1. NaRhS₂ [P3̄m1, No. 164]: HSE06 computed smallest direct gap 2.315 eV
2. TiSi2-type RuAl₂, (100) plane strained biaxially by +1%, remaining dimensions unchanged: WC (remark: doubtful: the gap is so narrow that the bands may be crossed or inverted) computed smallest direct gap 1.181 eV
3. BaIr₂BP [I4mm, No. 107]: r2SCAN density of states within about 0.2 eV of the Fermi level 0.235 states/eV per atom, Drude plasma energy (mean over directions) 2.738 eV, Drude plasma energy (in the basal plane) 2.644 eV, Drude plasma energy (along c) 2.917 eV, resistivity times mean free path, ρλ (mean over directions) 32.64 10⁻¹⁶ Ω m², resistivity times mean free path, ρλ (in the basal plane) 35.36 10⁻¹⁶ Ω m²
4. η-manganese(II) nitride, uniaxially strained by -0.8% along [001]: r2SCAN magnetic moment 0.00 μB/atom
5. Bi₄Te₃S₃ [Pmn2₁, No. 31]: optB86b-vdW (remark: doubtful: it includes the strain energy of another functional's geometry) formation energy -0.29 eV/atom
6. SiC [P3m1], +3% biaxial strain in the (11-20) plane, other dimensions held: Tersoff (force field) (remark: without LO-TO splitting) highest zone-center phonon 952 cm-1 [experiment: unstrained SiC (3-layer polytype, F-43m): highest zone-centre phonon = 795 cm⁻¹ (Raman)]
7. TiSi₅C₆ [P3m1, No. 156]: MS-PBEl volume 10.9 Å³/atom
8. Ca₂Au₃Si [R3̄m, No. 166], with the lattice vectors of Ca₂Pd₃Si: HSE06 density of states within about 0.2 eV of the Fermi level 0.326 states/eV per atom